crystal	symmetry	case	method	remark	calculated energy gap [eV]	experiment
ordered TiS1.5Se0.5	-	sheet	rVV10	-	0.00	-
In2GeSiO7	Cm	+2% uniaxial strain along [010]	r2SCAN	-	3.13	-
Cs2LiInCl6	P4/mmm	-	HSE06@PBE	-	2.28	-
TaSi5Ge6	P-4m2	6 GPa	r2SCAN+rVV10	-	0.00	-
ordered In0.25Al0.75As	Pm	0.5 GPa	r2SCAN	-	1.63	-
ordered In0.5Ga0.5Sb	P3m1	(0001) plane strained biaxially by +1%	PBEsol	-	0.00	unstrained In0.5Ga0.5Sb (alloy, F-43m): band gap 0.43 eV
Sr3AsBi	Pm-3m	at 1.5 GPa	r2SCAN+SOC	-	0.00	-
HfZrSnS6	P3m1	(0001) plane strained biaxially by -2%	PBE+D3(BJ)	-	0.71	-
KCdSb	P4/nmm	-	r2SCAN+D4	doubtful: so small a gap may close between the k-points	0.05	-
L10 TiGa	-	(001) plane strained biaxially by +2.4%	WC	-	0.00	-
Hg6S3SeTe2	P3m1	cell parameters taken from Cd6S3SeTe2	HSEsol	-	0.00	-
rock-salt silver chloride	-	-	HSE06@PBE	-	2.37	band gap 3.25 eV (rock salt, indirect)
LiGaC	P63/mmc	-	GW (G0W0 from LDA)	-	1.86	-
LaScO3	Pm-3m	on the lattice of LaAlO3	PBEsol	-	2.58	unstrained LaScO3 (Pnma): band gap 6.0 eV (onset of optical conductivity)
ordered In0.4Al0.6As	R3m	-	PBE	-	0.76	-
InGa2Bi3	P3m1	+2.25% biaxial strain in (10-10), no Poisson relaxation	PBE	-	0.00	-
Ge3Si5C5Sn3	P3m1	+2% strain along [1-100], no Poisson relaxation	rev-vdW-DF2	-	0.00	-
B2 AlNi	Pm-3m	(111) plane strained biaxially by +4.5%	WC	-	0.00	unstrained AlNi (CsCl structure, Pm-3m): band gap 0 eV (metallic, no gap)
WNb2Mo3Co7	R3m	+1.5% biaxial strain in (11-20), no Poisson relaxation	r2SCAN	-	0.00	-
Ti3Pt3Ge2Si	P3m1	-	GLLB-SC	-	1.43	-
ordered Ge0.125Si0.875	Cmm2	-	HSE06	-	0.76	-
NaMgAs	P4/nmm	0.5 GPa	GW (G0W0 from LDA)	-	1.69	-
Bi4AsO4I	C2/m	uniaxially strained by -1.5% along [001]	r2SCAN+D3(BJ)	-	0.57	-
In3As2Sb	P3m1	-	HSE03	-	0.00	-